| Formula | Space group | System | Theory | Remark | Result | observed |
|---|---|---|---|---|---|---|
| ZnCd2CaTe4 | I-4 | - | HSE | - | calculated band gap 2.07 eV | - |
| Mo4TiNb | Cmmm | - | r²SCAN | - | volume 16.0 Å³/atom | - |
| ordered Hf0.5Zr0.5Co2 | F-43m | - | WC | - | density of states within about 0.2 eV of the Fermi level 1.304 states/eV per atom | - |
| AlPtSr2 | R3m | +1% [11-20] uniaxial strain | GGA-PBEsol | - | volume 32.9 Å³/atom | - |
| NiAlGe | P4/nmm | - | r²SCAN+rVV10 | - | calculated band gap 0.00 eV | - |
| PdNiV4 | Cmmm | (001) biaxial strain, ε = -3% | r²SCAN | - | lattice constant a 3.848 Å; lattice constant b 11.71 Å; lattice constant c 3.410 Å; density 7.974 g/cm³; mean distance to the nearest neighbour 2.569 Å; shortest distance from V to its first shell of neighbours 2.567 Å | - |
| WVSe2Te2 | P-6m2 | - | vdW-DF-cx | - | density of states within about 0.2 eV of the Fermi level 0.337 states/eV per atom; spin polarisation near the Fermi level -0.60 %; largest spin moment on one atom 0.826 μB | - |
| Sc2Mn3Fe | R-3m | - | HSE | doubtful | formation energy 0.07 eV/atom | - |
| ordered Cd0.4Zn0.6S0.4Te0.6 | R3m | under an applied pressure of 0.5 GPa | DD-r²SCANH | - | calculated smallest direct gap 1.238 eV | - |
| ordered Mg0.25Cd0.75Se0.25Te0.75 | Cm | - | r²SCAN-L | - | formation energy -0.69 eV/atom | - |
| dimolybdenum boride (Mo2B) | P-31m | - | GGA-PBEsol | - | volume 12.8 Å³/atom | Mo2B (I4/mcm): volume 12.15 Å³/atom (diffraction) |
| PtZn5V2 | C222 | - | DFT-LDA | - | density of states within about 0.2 eV of the Fermi level 0.894 states/eV per atom; spin polarisation near the Fermi level 37.81 %; largest spin moment on one atom 1.065 μB | - |
| Cu3Ni | Pmmm | - | HISS | - | calculated band gap 0.00 eV | Cu0.75Ni0.25 (alloy, Fm-3m): band gap 0 eV (metallic, no gap) |
| aluminum arsenate (AlAsO4) | Cmmm | - | HSE | - | calculated smallest direct gap 3.577 eV | - |
| CrZnF6 | R-3 | -2.4% [0001] uniaxial strain | mBJ | - | net magnetic moment 0.25 μB/atom | - |
| Cr2V3 | Fmmm | - | r²SCAN-L | - | density of states within about 0.4 eV of the Fermi level 1.222 states/eV per atom | - |